Calculated properties

At the HISS level, the (110) surface of Gd2AgZn [P4/mmm] (7.6 Å film) shows a theoretical electronic band gap of 0.00 eV.

At the PBEsol+DMFT level, LaCo2Pt3 [Cmmm] shows a theoretical electronic band gap of 0.00 eV.

At the HSE12 level, the (100) face of KNaO5SmTa [P4/nmm] (5.7-Å-thick slab) shows a theoretical electronic band gap of 4.58 eV.

According to DFT-HSE06, the (100) face of ordered In0.2Al0.8Sb [I-4] (9.8-Å-thick slab) has a theoretical electronic band gap of 0.87 eV.

According to DFT-PBEsol, AsAuSn [P3m1] has a theoretical electronic band gap of 0.00 eV.

At the DFT-r2SCAN level, B-O5V2 [C2/c] shows a theoretical electronic band gap of 1.56 eV. Experimentally, O5V2 (orthorhombic layered (Pmmn)) has an optical gap of 2.3 eV (single crystal, 300 K, transmission EELS).

At the HSE12s+SOC level, the (100) face of Cs2SnTe4Zn [I-42m] (18.0-Å-thick slab) shows a theoretical electronic band gap of 1.62 eV.

At the DFT-HSE06 level, the (010) face of RhSnY2 [P21/m] (3.9-Å-thick slab) shows a theoretical electronic band gap of 0.00 eV.